Calculated properties

crystal  space group  system  theory  remark  result  observed
Hf6ZnBi2  P-62m  -  r2SCAN meta-GGA  doubtful  volume 21.7 A^3/atom  -
Sr2FeAsO6  I4/m  magnetic ordering: ferromagnetic  GW (G₀W₀@r2SCAN)  -  median photon energy of the optical transitions 10.21 eV  -
Na3ClBr2  P-3m1  -  DFT-LDA  -  softest optical mode frequency at q = 0 (negative if unstable) 68.36 1/cm  -
HfTa3O6  R-3  -  PET-OMat-S (machine-learned potential)  -  Hill shear modulus 64.79 GPa; modulus of elasticity (Hill average) 167.9 GPa; second-order elastic constant C11 222.6 GPa; second-order elastic constant C12 100.5 GPa; second-order elastic constant C13 91.63 GPa; second-order elastic constant C33 222.2 GPa  -
S  P21/c  -  HSE03  -  calculated energy gap 3.06 eV  S (Fddd): band gap 2.65 eV (direct)
Ni7CuN2  P4/mmm  -  r2SCAN meta-GGA  -  volume 10.2 A^3/atom  -
CaCd2SSe2  Imm2  -  PET-OMat-S (machine-learned potential)  -  compression modulus 42 GPa  -
orthorhombic InVO4  -  (001) plane strained biaxially by +3%  DFT (PBEsol)  -  hole effective mass mh* harmonically averaged over directions 1.973 m₀; E(ε) − E(0) 13.09 meV/atom; mean in-plane normal stress in the tension-positive convention 5.112 GPa  -
In2Al3As3Sb2  Imm2  (001) plane strained biaxially by +1%  PET-OMat-S (machine-learned potential)  -  E(ε) − E(0) 1.279 meV/atom; mean in-plane normal stress in the tension-positive convention 0.715 GPa  -
Rh5Pt4  I4/mmm  -  DFT (PBEsol)  -  DOS near EF (about ±0.2 eV) 1.706 states/eV per atom  -
BaAs2O6  C2/c  uniaxial strain ∥ [001]: -1.5%  DFT (PBEsol)  -  hole effective mass mh* harmonically averaged over directions 1.750 m₀; E(ε) − E(0) 1.378 meV/atom; σ_uniaxial (tensile > 0) -1.941 GPa  -
V2Ni7  C2/m  -  r2SCAN meta-GGA  -  average V-site bond length (16 nearest neighbors) 2.721 Å  -
YHfFe2CGe2  Cm  at a pressure of 7.5 GPa  r2SCAN meta-GGA  -  unit-cell edge length a 10.23 Å; unit-cell edge length b 3.774 Å; unit-cell parameter c 6.495 Å; crystallographic density Dx 8.959 g cm⁻³; mean NN distance 2.106 Å; minimum distance from Y to its nearest neighbors 2.540 Å  -
CuRuSi2  P4/mmm  -  PET-OMat-S (machine-learned potential)  -  softest optical mode frequency at q = 0 (negative if unstable) 17.77 1/cm  -
ScSb2O4Cl  P4/mmm  -  DFT (PBEsol)  -  second-order elastic constant C13 37.90 GPa; second-order elastic constant C33 105.5 GPa; second-order elastic constant C44 33.87 GPa; VRH Poisson's ratio 0.263; longitudinal sound speed in the polycrystalline material 5.372 km/s; speed of sound (shear waves, polycrystal) 3.048 km/s  -
MgMnRh2  Fm-3m  -  PET-OMat-S (machine-learned potential)  not the ground state  ΔEf -0.32 eV atom⁻¹  -
Ba2SrUO6  Fm-3m  -  DFT (PBEsol)  -  volume 17.3 A^3/atom  -
La3B2C2N2  C2/m  -  MACE-MPA-0 (machine-learned potential)  -  ΔEf -0.83 eV atom⁻¹  -
GeSe2  I-42d  (001) plane strained biaxially by +1.6%  HSE06 hybrid DFT  -  unit-cell edge length a 6.107 Å; unit-cell parameter c 9.368 Å; crystallographic density Dx 4.383 g cm⁻³; mean NN distance 2.370 Å; minimum distance from Ge to its nearest neighbors 2.370 Å; distance from Ge to its farthest first-shell neighbor 2.370 Å  unstrained GeSe2 (I-42d): a = 5.731, c = 9.691 Å (powder X-ray diffraction); unstrained GeSe2 (orthorhombic): density 4.345 g/cm³
Ta3Ni4  I4/mmm  -  EAM (force field)  doubtful: it relaxed to a cell whose proportions differ from the given one's by over 8%  volume 13.5 A^3/atom  -
GeS  Pmma  -  DFT-LDA  -  DOS near EF (about ±0.2 eV) 0.067 states/eV per atom  -
ReCl6  P-31m  +1% biaxial strain in the (0001) plane  PBEsol+SOC  -  net magnetic moment μ 0.10 μB/atom  -
LaSeCl  Pmmn  -  LMBJ  -  hole effective mass mh* harmonically averaged over directions 0.816 m₀  -
Tl3SeO4F  I4/mcm  -  r2SCAN meta-GGA  -  hole effective mass mh* harmonically averaged over directions 0.873 m₀  -
LaGdNi4Ga2  P-6m2  -  HSE06 hybrid DFT  -  calculated energy gap 0.00 eV  -
Ti5CuAl4  P4/mmm  -  BEEF-vdW  -  volume 15.8 A^3/atom  -
NbFe4Co  F-43m  -  rev-vdW-DF2  -  DOS near EF (about ±0.2 eV) 1.212 states/eV per atom; spin polarization around the Fermi energy -37.71 %; maximum spin magnetic moment on a single atom 1.565 μB  -
Mn2Cl2BrI  Cm  magnetic configuration: parallel  B3PW91  -  calculated energy gap 3.02 eV  -
C4H11NO2  P21/c  at a pressure of 3 GPa  r2SCAN-L  -  effective mass of electrons 1.22 m₀  -
Gd2Pt5Si2  P4/mmm  -  r2SCAN meta-GGA  -  speed of sound (shear waves, polycrystal) 1.920 km/s; θD from elastic constants 248.1 K  -
LiBa4Bi3O12  Im-3m  -  HSE06 hybrid DFT  -  unit-cell edge length a 8.482 Å; crystallographic density Dx 7.485 g cm⁻³; mean NN distance 2.248 Å; minimum distance from Ba to its nearest neighbors 2.999 Å; distance from Ba to its farthest first-shell neighbor 3.001 Å  -
Fe11Si5  Pm-3m  -  optB88-vdW  -  net magnetic moment μ 0.78 μB/atom  -